Within vdW-DF-C09, a (100)-oriented surface of orthorhombic WP (t_film = 11.4 Å) (remark: doubtful: it includes the strain energy of another functional's geometry) is found to have a surface energy γ of 2.78 J/m^2. A neutral Al interstitial in Al₃PAs₂ (space group No. 119) (30-atom supercell, referenced to the pure elements) was studied in r2SCAN, where its E_form equals 4.34 eV. Within PBE+D3(BJ), an O-for-N substitution (site 1 of 3) in Al₄N₃P (space group No. 6) (at a (001) biaxial strain of +1.5% (ordered structure's axes), site fraction 1/12) (remark: doubtful: it includes the strain energy of another functional's geometry) is found to have an energy of substitution of -0.56 eV. Ba₄Ti₂PtO₁₀ (space group No. 64) was studied in PBEsol0, where its calculated maximum gap around the Fermi energy equals 4.430 eV and its calculated E_LUMO − E_HOMO equals 4.430 eV. Within r2SCAN+D3(BJ)-ATM, neutral antisite Pt on the Pd sublattice in L10 PdPt (space group No. 123) (supercell of 32 atoms) (remark: doubtful) is found to have a DOS near EF (about ±0.4 eV) of 1.459 states/eV per atom. A (010)-oriented surface of TaV₂W₃ (space group No. 65) (t_film = 8.9 Å) was studied in LDA, where its work function equals 5.05 eV. Be₂GaTi₃ (space group No. 164) was studied in r2SCAN, where its E_form equals -0.23 eV per atom. Ge5C3 (space group P-43m) was studied in SCAN, where its average volume per atom equals 14.4 Å3/atom. Sn₃Ge₃N₈ (space group No. 174) was studied in revPBE (remark: doubtful: it includes the strain energy of another functional's geometry), where its E_form equals 0.36 eV per atom. An ultrathin sheet of β-ZrNCl (2 layers thick) was studied in r2SCAN+D3(BJ), where its cleavage energy equals 0.28 J/m^2. PdPtGeSi (space group No. 31) was studied in PBEsol, where its calculated density equals 10.84 g/cm3, its ⟨dNN⟩ equals 2.450 Å, its a-axis length equals 3.570 Å, its lattice parameter b equals 5.700 Å, its cell length c equals 6.058 Å and its mean Pd–neighbor distance (10 nearest neighbors) equals 2.698 Å. Within rev-vdW-DF2, TaMoN₂ (space group No. 164) is found to have a DOS near EF (about ±0.2 eV) of 0.402 states/eV per atom and an average Fermi velocity of 6.011 10⁵ m/s. V₃MoO₆ (space group No. 146) was studied in r2SCAN (remark: doubtful), where its E_form equals -2.46 eV per atom. Within PBEsol, the neutral Co vacancy in a sheet of CoCrS₂Br₂ (supercell of 36 atoms) is found to have a DOS near EF (about ±0.4 eV) of 0.393 states/eV per atom, a spin polarisation of the electronic states near the Fermi level of 34.06 % and a largest on-site spin moment of 2.498 μB. Within HSE06, luzonite-type InGa₃N₄ is found to have a calculated Eg of 2.20 eV. When InGa3N4 (alloy, P63mc) is measured, the band gap is 2.55 eV (film, 105 nm, 295 K, optical transmission). TiTaAlC (space group P-3m1) was studied in LAK, where its DOS near EF (about ±0.4 eV) equals 0.279 states/eV per atom. Sn2AsI (space group R-3m) was studied in PET-MAD-S 1.6 (machine-learned potential), where its G_Hill equals 16.92 GPa, its VRH Young's modulus equals 43.97 GPa, its C11 equals 59.90 GPa, its C12 equals 21.15 GPa, its C13 equals 28.42 GPa and its C33 equals 53.11 GPa. An ultrathin sheet of VS₂ (space group No. 164) (2 layers thick) was studied in PBE+D3(BJ), where its work function equals 5.51 eV. The neutral Co vacancy in L10 CoPt (space group No. 123) (supercell of 32 atoms) was studied in PBEsol (remark: doubtful), where its net spin magnetisation per cell equals 35.43 μB. Within MACE-MPA-0 (machine-learned potential), LuYNi₂In (space group No. 38) is found to have an E_form of -0.55 eV per atom. Within MACE-MPA-0 (machine-learned potential), a neutral Al vacancy in Al (space group Fm-3m) (27-atom cell, from the pure elements) is found to have an E_form of 0.69 eV. As measured, Al (Fm-3m) has a vacancy formation energy of 0.7 eV (approximate value). InGaS₂ (space group No. 160) was studied in PBE+D3(BJ), where its E_form equals -0.65 eV per atom. The (010) surface of TaNb3Ru4 (space group Cmmm) (6.0 Å film) was studied in RPBE, where its DOS near EF (about ±0.2 eV) equals 1.196 states/eV per atom. Within PBE, a Bi-for-Si substitution (site 1 of 4) in ZrTiPd₂Si₄ (space group No. 6) (1 in every 16 substituted) (remark: doubtful: it includes the strain energy of another functional's geometry) is found to have an energy of substitution of 2.08 eV.